Computed values

formula, symmetry, theory, remark, result, lab value
C16 Zr2Ni, I4/mcm, HSEsol, -, lattice parameter a 6.372 Å; lattice constant c 5.247 Å, "a = 6.509, c = 5.259 Å (303 K, powder XRD)"
Ni2Mo3O8, "P63mc, hexagonal", DFT-LDA, -, E_f -1.83 eV per atom, -
LiYF4, I41/a, r2SCAN+D3, the highest of several in any direction, LO phonon frequency at Γ 597 cm-1, -
Heusler Ni2TiGa, Fm-3m, revPBE+D3, -, m_spin(Ni) 0.00 Bohr magnetons; m_spin(Ti) 0.00 Bohr magnetons, -